Lu(HSeO3)(SeO3)·2H2O (P212121): theory against experiment

Volume. Calculations give 10.87 Å³/atom with r2SCAN+rVV10. In the lab it is 11.24 Å³/atom (293 K, diffraction).